Task: estimate the GGA-PBEsol result for bct C (space group No. 139).
Answer: B0 417 GPa
Experimentally, C (diamond, Fd-3m) has a bulk modulus of 442 GPa (isothermal).

Task: estimate the GGA-PBEsol result for Ga3Te2S (space group No. 164) (ordering with P-3m1 symmetry, 17% of pairs unlike).
Answer: ΔEf -0.3 eV/atom

Task: estimate the vdW-DF result for ReSTe (space group P-3m1).
Answer: V/N 23 Å³ per atom
Experimentally, ReSTe (F-43m) has a volume of 21.19 Å³/atom (diffraction).

Q: What does GGA-PBEsol give for FeNiSn2 (space group No. 191) (at a pressure of 6 GPa)?
A: The magnetic moment per atom is 0.4 μB per atom.

Q: What does rigid-ion Morse (force field) give for BaCaZr2O6 (space group No. 123) (at a pressure of 2.5 GPa)?
A: The V/N is 14 Å³ per atom.

Q: What does vdW-DF-C09 give for MoReS2Se2 (space group P3m1)?
A: The electronic density of states near the Fermi level (within about 0.2 eV) is 0.499 states/eV per atom.

Q: What does GGA-PBEsol give for GeSi2O6 (space group No. 21) (under biaxial strain of +2.4% in the (001) plane)?
A: The cell parameter a is 5.266 Å, the cell parameter along the b axis is 9.262 Å, the unit-cell parameter c is 5.492 Å, the mass density is 2.787 g/cc, the average nearest-neighbor distance is 1.636 Å and the min. Si–1NN distance is 1.622 Å.

Task: estimate the PET-OMAD-S (machine-learned potential) result for GeSbCl (space group P3m1) (remark: doubtful: it relaxed to a cell whose proportions differ from the given one's by over 8%).
Answer: elastic constant C11 16.10 GPa, elastic constant C12 41.53 GPa, elastic constant C13 38.23 GPa, elastic constant C33 72.53 GPa and elastic constant C44 -44.08 GPa

Q: What does PET-OMAD-S (machine-learned potential) give for TaNbSb2 (space group No. 8)?
A: The VRH shear modulus G is 65.06 GPa, the Hill-averaged Young's modulus is 169.0 GPa, the VRH Poisson's ratio is 0.299, the vL (polycrystal) is 4.678 km s⁻¹, the polycrystalline transverse sound velocity is 2.506 km s⁻¹ and the elastic Debye temperature θD is 303.3 K.

Q: What does revPBE give for Mg4SnSiO8 (space group No. 156)?
A: The electron effective mass m* is 0.42 m_e.

Task: estimate the DFT-LDA result for Ag6PAs (space group No. 187).
Answer: calculated bandgap energy 0.0 eV

Task: estimate the MACE-MPA-0 (machine-learned potential) result for PdCuCo4 (space group No. 123).
Answer: ΔEf 0.7 eV/atom